Simulation summary

Calculations on SnWS2Se2 in P2/m with optB88-vdW yield an electronic density of states near the Fermi level (within about 0.2 eV) of 0.391 states/eV per atom.
Measurements on unstrained GaP (F-43m) find a volume of 20.24 Å³/atom (diffraction). With GFN1-xTB (tight binding), we obtain for wurtzite GaP (uniaxial [0001] strain of -0.8%) a cell volume per atom of 22.4 A^3/atom.
With PET-OMAD-S (machine-learned potential), we obtain for Hf2TiIrSi4 in Pm (uniaxial [010] strain of -2.25%) a strain energy of 0.693 meV atom⁻¹ and a uniaxial stress (tension positive) of -1.497 GPa.
Calculations on CdCuO2 in Pmc21 with PET-OMat-S (machine-learned potential) (remark: doubtful: it relaxed to a cell whose proportions differ from the given one's by over 8%) yield a G_Hill of 16.50 GPa and a Hill Young's modulus EH of 46.21 GPa.
Calculations on ScGa2AlO6 in R3 with MACE-MPA-0 (machine-learned potential) yield an incompressibility of 188 GPa.
With LDA, we obtain for cubic perovskite KPbBr3 in Pm-3m a second-order elastic constant C44 of 2.84 GPa and a Poisson's ratio (Hill) of 0.343.
With PBE, we obtain for Zr3C2 in R3m a cell volume per atom of 15.8 A^3/atom.
Calculations on Sr3Mo2CoO9 in Cmcm with PBE+U yield a largest local magnetic moment (spin contribution) of 2.700 μ_B.